Computed values

lanthanum tetraboride (LaB4) [P4/mbm, No. 127]; DFT (r2SCAN); cell length a 7.329 Å; lattice constant c 4.193 Å [expt.: a = 7.324, c = 4.181 Å]
ilmenite-type nickel titanate; vdW-DF-cx; cell length a 5.018 Å; lattice constant c 13.589 Å [expt.: a = 5.028, c = 13.767 Å (single crystal, 100 K, single-crystal X-ray diffraction)]